Calculated properties

1. BaNa9 [P-6m2], (11-20) surface, 5.8 Å film: GGA-PBE surface energy γ 0.2 J m-2
2. CaCN$_{2}$ (calcium cyanamide) [R-3m], neutral point defect N$_{\mathrm{C}}$, 32-atom cell, from the pure elements: GGA-PBE ΔE$_{f}$ 3.6 eV
3. InSc$_{2}$Y$_{2}$N$_{5}$ [I4/mmm], (110) facet, 4.8 Å film: DFT-LDA electron affinity χ 2.8 eV
4. alpha-gallium oxide [R-3c], point defect In$_{\mathrm{Ga}}$, 1 in 16: GGA-PBE substitution energy E$_{sub}$ 1.0 eV
5. PbSnSeTe [P4/nmm], (100) facet, 6.6 Å film: HSE electron affinity χ 3.8 eV
6. Na3WN3 [Cc]: PET-MAD-S 1.6 (machine-learned potential) formation energy from the elements -0.6 eV/atom; vs experiment: formation enthalpy = -358.7 kJ/mol (high-temperature calorimetry)
7. H$_{12}$CrN$_{4}$Cl$_{2}$I [C2/m], point defect Br$_{\mathrm{Cl}}$, 1 in 4: r²SCAN+rVV10 total spin moment per cell 6 μ_B, largest local magnetic moment (spin contribution) 2.942 μ_B
8. AgInTe$_{2}$ (silver indium telluride) [R3m], neutral point defect V$_{\mathrm{In}}$, 28-atom cell, from the pure elements: GGA-PBE ΔE$_{f}$ 1.5 eV